DFT results

| Crystal | Space group | System | experimental value | Theory | Remark | Highest zone-center phonon [cm⁻¹] |
|---|---|---|---|---|---|---|
| B2 CdAg | - | - | - | LDA | without LO-TO splitting | 146 |
| magnesium germanium nitride | P3m1 | pressure: 12 GPa | - | PBEsol | without LO-TO splitting | 867 |
| GeSiO4 | P-421m | on the lattice of SnSiO4 | - | PBE | without LO-TO splitting | 699 |
| AuAg3Sn4 | C2/m | - | - | PET-OMat-S (machine-learned potential) | doubtful: it relaxed to a cell whose proportions differ from the given one's by over 8%; without LO-TO splitting | 171 |
| ZrSi5Ge6 | C2 | - | - | SevenNet-l3i5 (machine-learned potential) | without LO-TO splitting | 361 |
| Ga2AlAs2Sb | I-4m2 | - | - | PBEsol+D3(BJ) | without LO-TO splitting | 367 |
| rutile (titania) | - | (001) plane strained biaxially by -1% | unstrained TiO2 (rutile, P42/mnm): highest zone-centre phonon = 24.78 THz, or 826.6 cm⁻¹ (B2g mode, Raman scattering) | r2SCAN+D3(BJ) | without LO-TO splitting | 840 |
| Sr3Cr2O5Br2 | I4/mmm | - | - | MACE-MPA-0 (machine-learned potential) | without LO-TO splitting | 725 |
| AuHg | P63/mmc | - | - | PET-OMat-S (machine-learned potential) | without LO-TO splitting | 153 |
| Cu2InGaO4 | P-3m1 | - | - | PET-OMat-S (machine-learned potential) | without LO-TO splitting | 690 |
| Si3C | R3m | - | - | PBE+D3(BJ) | without LO-TO splitting | 724 |
| Hf3Nb2O10 | I4/mmm | - | - | MACE-MPA-0 (machine-learned potential) | without LO-TO splitting | 661 |
| Ti2AgAl | P4/mmm | - | - | PET-OMat-S (machine-learned potential) | without LO-TO splitting | 319 |
| CdMg3O4 | P3m1 | - | - | PET-OMat-S (machine-learned potential) | without LO-TO splitting | 614 |
| NiCo2Ge | Fm-3m | - | - | MACE-MPA-0 (machine-learned potential) | without LO-TO splitting | 214 |
| Ge4Si | I-4m2 | - | - | PET-OMat-S (machine-learned potential) | without LO-TO splitting | 386 |
| tellurium-I | - | (0001) plane strained biaxially by +0.75% | unstrained Te (hexagonal (trigonal) tellurium, P3121): highest zone-centre phonon = 141.1 cm⁻¹ (Raman) | r2SCAN+D3(BJ) | without LO-TO splitting | 139 |
| Li2PdO2 | Immm | - | - | PBE | without LO-TO splitting | 594 |
| GeSi3C4 | P3m1 | - | - | PBEsol | without LO-TO splitting | 898 |
| Al4Se3S | P3m1 | (0001) plane strained biaxially by +0.8% | - | PBE+D3(BJ) | without LO-TO splitting | 467 |
| fluorite-type cobalt disilicide | - | (001) plane strained biaxially by +1.6% | - | r2SCAN | without LO-TO splitting | 358 |
| InYO3 | P3m1 | - | InYO3 (P63cm): highest zone-centre phonon = 611 cm⁻¹ (powder, 295 K, Raman) | MACE-MPA-0+D3(BJ) (machine-learned potential) | without LO-TO splitting | 490 |
| PbHgS2 | R-3m | at 4 GPa | - | PET-OMAD-S (machine-learned potential) | without LO-TO splitting | 248 |
| GaAlN2 | P4/mmm | same cell size and shape as ScAlN2 | - | r2SCAN | without LO-TO splitting | 562 |
| AgAu2Pt | F-43m | - | - | PBEsol | without LO-TO splitting | 164 |
| La2WS6 | R-3 | - | - | PET-OMAD-S (machine-learned potential) | without LO-TO splitting | 367 |
| In2TeSe | - | sheet | - | PBE | without LO-TO splitting | 209 |
| CuPt-ordered InGaSb2 | - | pressure: 2 GPa | - | PBEsol | without LO-TO splitting | 216 |
| Pb2ZnSTe2 | P3m1 | - | - | PET-OMat-S (machine-learned potential) | without LO-TO splitting | 217 |
| cubic lithium bismuthide | - | -1.5% axial strain in the [111] direction | - | PET-OMat-S (machine-learned potential) | without LO-TO splitting | 328 |
| HfVN2 | P-6m2 | - | - | PBEsol | without LO-TO splitting | 663 |
| InHF2 | P4/mmm | (001) plane strained biaxially by -1.5% | - | PBE | without LO-TO splitting | 1725 |